Computed values

USrBa2O6 (Fm-3m) was studied in mTASK (remark: doubtful), where its hole mass (harmonic mean over directions) equals 1.374 m_e.
Within HSE06 hybrid DFT, AgRhMg5 (P4/mmm) is found to have a volume of 20 Å³ per atom.
Within DFT (PBEsol), Cd6Zn3BeS2Te8 (P1) is found to have a calculated smallest direct gap of 0.705 eV.
Within MACE-MPA-0 (machine-learned potential), AlNb3 (P4/mmm) is found to have an elastic constant C44 of 55.56 GPa, a Poisson's ratio (Hill average) of 0.337, a longitudinal speed of sound in a polycrystal of 5.736 km/s, a transverse speed of sound in a polycrystal of 2.847 km/s and an elastic Debye temperature of 366.2 K. In experiments on AlNb3 (A15, Pm-3n), the Debye temperature is 283 K. In experiments on AlNb3 (Pm-3n), the longitudinal speed of sound is 5.76 km/s (polycrystal, 300 K).
MgB2GeN4 (I-42m) was studied in HSE06 hybrid DFT, where its bulk modulus equals 261 GPa.
Within r2SCAN meta-GGA, GaAl3BP5 (R3m) (-0.5% biaxial strain in the (10-10) plane) is found to have a mean electron mass of 0.21 electron masses.
BiYNa2Te4 (P2/m) was studied in DFT-LDA (remark: doubtful: it includes the strain energy of another functional's geometry), where its energy of formation equals -0.9 eV per atom.
In2CaSb (P4/mmm) (at p = 1.5 GPa) was studied in mBEEF, where its volume equals 26 Å³ per atom.
Pd5Pt3 (I-4m2) was studied in PET-OMat-S (machine-learned potential), where its energy of formation equals 0.0 eV per atom.
Within N12, Mn3Sn2 (Pnma) is found to have a density of states within about 0.4 eV of the Fermi level of 1.036 states/eV per atom, a spin polarisation near the Fermi level of -3.25 % and a largest spin moment on one atom of 2.217 μB. Experimentally, it has an ordered moment of 3 μB (powder, for Mn, neutron diffraction at low temperature).
InLa6Se8 (Fm-3m) was studied in HSE06 hybrid DFT, where its calculated band gap equals 0.0 eV.
Within r2SCAN meta-GGA, V (Im-3m) is found to have a lattice constant a of 2.983 Å, a density of 6.372 g/cm³, a mean distance to the nearest neighbour of 2.584 Å, a shortest distance from V to its first shell of neighbours of 2.584 Å and a longest distance from V to its first shell of neighbours of 2.584 Å. Experiment gives V (Im-3m) a = 3.024 Å (298 K, X-ray diffraction) and a density of 6100 kg/m³, or 6.1 g/cm³ (at STP).